Q: What does PET-OMat-S (machine-learned potential) give for AlPt12Cr3 (space group P4/mmm) (remark: without LO-TO splitting)?
A: The highest Γ-point phonon frequency is 229 cm⁻¹.

Task: estimate the MACE-MPA-0 (machine-learned potential) result for Al3ZnNb2 (space group R-3m) (remark: without LO-TO splitting).
Answer: highest Γ-point phonon frequency 522 cm⁻¹

Q: What does GGA-PBEsol give for NiPdScCd (space group F-43m) (remark: without LO-TO splitting)?
A: The highest Γ-point phonon frequency is 220 cm⁻¹.

Task: estimate the PET-MAD-S 1.6 (machine-learned potential) result for ordered Cd0.8Zn0.2S (space group R3m) (remark: without LO-TO splitting).
Answer: highest Γ-point phonon frequency 328 cm⁻¹

Task: estimate the PET-OMat-S (machine-learned potential) result for Hf5Se4 (space group I4/m) (remark: without LO-TO splitting).
Answer: highest Γ-point phonon frequency 201 cm⁻¹

Task: estimate the SevenNet-l3i5 (machine-learned potential) result for TiMgInCl6 (space group P312) (remark: without LO-TO splitting).
Answer: highest Γ-point phonon frequency 281 cm⁻¹

Q: What does r²SCAN give for TlRhVLi (space group F-43m) (remark: without LO-TO splitting)?
A: The highest Γ-point phonon frequency is 397 cm⁻¹.

Task: estimate the r²SCAN result for MoP (molybdenum phosphide) (space group P63/mmc) (+1% biaxial strain in the (0001) plane) (remark: without LO-TO splitting).
Answer: highest Γ-point phonon frequency 451 cm⁻¹
In experiments on unstrained MoP (P-6m2), the highest zone-centre phonon is 409 cm⁻¹ (single crystal, Raman at room temperature).

Task: estimate the PET-OMat-S (machine-learned potential) result for Fe3RuTa4 (space group P4/mmm) (remark: without LO-TO splitting).
Answer: highest Γ-point phonon frequency 217 cm⁻¹

Task: estimate the GGA-PBEsol result for HgZnS2 (space group P63mc) (remark: without LO-TO splitting).
Answer: highest Γ-point phonon frequency 331 cm⁻¹

Task: estimate the SevenNet-0 (machine-learned potential) result for TaIr3O8 (space group R-3) (remark: without LO-TO splitting).
Answer: highest Γ-point phonon frequency 728 cm⁻¹

Q: What does SevenNet-0 (machine-learned potential) give for Ga4Ca2Ba (space group Immm) (remark: without LO-TO splitting)?
A: The highest Γ-point phonon frequency is 157 cm⁻¹.

Task: estimate the DFT-LDA result for LiBiS (space group P21/m) (remark: without LO-TO splitting).
Answer: highest Γ-point phonon frequency 407 cm⁻¹

Task: estimate the vdW-DF result for rock-salt hafnium nitride (space group Fm-3m) (remark: without LO-TO splitting).
Answer: highest Γ-point phonon frequency 464 cm⁻¹

Q: What does PET-OMat-S (machine-learned potential) give for PtMn5 (space group C2/m) (remark: without LO-TO splitting)?
A: The highest Γ-point phonon frequency is 239 cm⁻¹.

Task: estimate the HSE result for V2N (divanadium nitride) (space group P42/mnm) (remark: without LO-TO splitting).
Answer: highest Γ-point phonon frequency 690 cm⁻¹